Computed values

Q: What does PBE+D3(BJ) give for Ga3Te2Se (space group Cm)?
A: The atomic volume is 28.0 Å³ per atom.

Q: What does GGA-PBEsol give for a sheet of WMoSe4?
A: The ionisation energy is 5.26 eV.

Q: What does GGA-PBE give for the (010) facet of HfZrSi2 (space group Pmc21) (15.7 Å thin film)?
A: The density of states within about 0.2 eV of the Fermi energy is 0.551 states/eV per atom.

Task: estimate the rev-vdW-DF2 result for Hf_i^0 in FeB-type HfSi (supercell size: 32 atoms, chemical potential limit: Hf-rich) (remark: doubtful: it includes the strain energy of another functional's geometry).
Answer: ΔE_f 6.93 eV

Task: estimate the GGA-PBE result for PtCuAl3 (space group P3m1).
Answer: density of states within about 0.4 eV of the Fermi energy 0.216 states/eV per atom

Q: What does LDA give for a sheet of CrWMo2As4I4?
A: The density of states within about 0.4 eV of the Fermi energy is 0.536 states/eV per atom, the spin polarization near E_F is 8.26 % and the largest local magnetic moment (spin contribution) is 0.580 Bohr magnetons.

In experiments on CdSe (α, P63mc), the formation enthalpy is -146.8 kJ/mol (298.15 K, Knudsen/torsion effusion).
Task: estimate the GGA-PBE result for zinc-blende CdSe (space group F-43m).
Answer: heat of formation -0.63 eV per atom

When MoC (phase not stated) is measured, the work function is 3.8 eV.
Q: What does GGA-PBE give for the (11-20) surface of γ-MoC (space group P-6m2) (10.2 Å film)?
A: The E_vac − E_F is 4.21 eV.

Task: estimate the GGA-PBEsol result for the (111) facet of fcc Au (12.0 Å thin film).
Answer: density of states within about 0.2 eV of the Fermi energy 0.309 states/eV per atom

When Ca2N (R-3m) is measured, the volume is 24.02 Å³/atom (298 K, diffraction).
Task: estimate the GGA-PBEsol result for Ca2N (space group R-3m).
Answer: atomic volume 23.2 Å³ per atom

Q: What does HSE06@PBE give for the (100) facet of YAP (YAlO3) (5.3 Å thin film)?
A: The ionisation energy is 7.02 eV.

Task: estimate the GGA-PBEsol result for Fe8Co4NiPd3 (space group Pmm2).
Answer: density of states within about 0.4 eV of the Fermi energy 1.102 states/eV per atom, spin polarization near E_F -37.89 % and largest local magnetic moment (spin contribution) 2.715 Bohr magnetons